sX-LDA gives PdFeCl4 (I-4) (spins parallel) a net moment of 0.67 μB per atom. HSE06 predicts that FeCo3Ni3 (P6_3/m) (-2.4% biaxial strain in the (0001) plane) has a net moment of 1.47 μB per atom. GFN1-xTB (tight binding) predicts that TaNb2MoS8 (P-6m2) (remark: doubtful: it relaxed to a cell whose proportions differ from the given one's by over 8%; without LO-TO splitting) has a top optical phonon of 397 cm⁻¹. HLE17 gives C2H6Cl5TaTe (Cmc2_1) a calculated band gap of 1.74 eV. PET-OMAD-S (machine-learned potential) gives NbPt5Zn2 (I4/mmm) a shear modulus (Hill average) of 90.66 GPa, a Young's modulus (Hill average) of 238.0 GPa, an elastic constant C11 of 317.8 GPa, an elastic constant C12 of 164.6 GPa, an elastic constant C13 of 166.4 GPa and an elastic constant C33 of 280.4 GPa. PET-OMat-S (machine-learned potential) gives Ba2CoZnN2 (Pmmm) a bulk modulus of 71 GPa. MACE-MPA-0 (machine-learned potential) gives double perovskite Ba2FeMoO6 (Fm-3m) (-2.4% biaxial strain in the (110) plane) an energy relative to the unstrained cell of 12.05 meV/atom and a mean in-plane stress, positive in tension of -6.061 GPa. PET-OMat-S (machine-learned potential) predicts that Rb3NiH6 (Fm-3m) has an energy of formation of -0.12 eV per atom. MACE-MPA-0 (machine-learned potential) predicts that Ba4PtSeI2 (P2/m) has a shear modulus (Hill average) of 10.90 GPa, a Young's modulus (Hill average) of 27.37 GPa, a Poisson's ratio (Hill average) of 0.255, a longitudinal speed of sound in a polycrystal of 2.461 km/s, a transverse speed of sound in a polycrystal of 1.410 km/s and an elastic Debye temperature of 135.5 K. MACE-MPA-0+D3(BJ) (machine-learned potential) gives PNO2F6 (C2/m) (+2% biaxial strain in the (001) plane) an energy relative to the unstrained cell of 0.495 meV/atom and a mean in-plane stress, positive in tension of 0.283 GPa. PBEsol predicts that NaLaTi2O6 (P4/mmm) (on the lattice of NaLaSn2O6) (remark: doubtful) has a mean electron mass of 0.68 electron masses. rev-vdW-DF2 predicts that CB4Cl6O (R3m) (at 1.5 GPa) has a volume of 19.0 Å³ per atom. When CB4Cl6O (R3m) at ambient pressure is measured, the volume is 22.69 Å³/atom (292 K, diffraction). r2SCAN gives MgHg5S2Te4 (P3m1) (+1.2% biaxial strain in the (0001) plane) a strain normal to the (0001) plane of -0.968 %. PBEsol predicts that Fe3Si4 (C2/m) (spins alternating (010) planes) has a density of states within about 0.4 eV of the Fermi level of 0.878 states/eV per atom, a largest spin moment on one atom of 0.303 μB and an energy relative to the ferromagnetic start of 1.31 meV per Fe atom. MS1 predicts that CoNi5Cu4 (P4/mmm) (-2.4% uniaxial strain along [100]) (remark: doubtful: the average over energy may be far from the value at the Fermi level itself, and can even change the other way) has a density of states within about 0.2 eV of the Fermi level of 0.642 states/eV per atom. PBEsol gives Be3Zn3SeTe5 (P3m1) a hole mass (harmonic mean over directions) of 0.322 m_e, a shear modulus (Hill average) of 30.68 GPa, a Young's modulus (Hill average) of 77.97 GPa, an elastic constant C11 of 99.03 GPa and an elastic constant C12 of 36.94 GPa. r2SCAN gives Be8CoIrAl2 (P-4m2) (-0.5% uniaxial strain along [100]) a volume of 9.1 Å³ per atom. PET-MAD-S 1.6 (machine-learned potential) predicts that CaMoSe4 (I4_1/a) has a lowest optical phonon at the zone centre (negative if imaginary) of 35.84 cm⁻¹. PBEsol predicts that CoCu2 (P-3m1) (+3% biaxial strain in the (0001) plane) has a lattice constant a of 2.552 Å, a lattice constant c of 6.086 Å, a density of 8.998 g/cm³, a mean distance to the nearest neighbour of 2.499 Å, a shortest distance from Cu to its first shell of neighbours of 2.499 Å and a longest distance from Cu to its first shell of neighbours of 2.552 Å. optB88-vdW predicts that Co3RuNi4Si4 (P-1) (+2% biaxial strain in the (100) plane) has a density of states within about 0.4 eV of the Fermi level of 0.819 states/eV per atom. PBEsol+DMFT predicts that MgCr3VSe8 (R3m) (on the lattice of MgCr3VS8) has a calculated band gap of 0.51 eV. HSE03 predicts that GaAlNSb (P3m1) has a calculated band gap of 0.00 eV. HSE06 gives Ta4ReS10 (Cm) (on the lattice of Ta4ReSe10) a calculated band gap of 0.00 eV. N12-SX predicts that MgSnSe2 (P4/nmm) has a calculated smallest direct gap of 0.565 eV and a median energy of the optical transitions of 2.504 eV.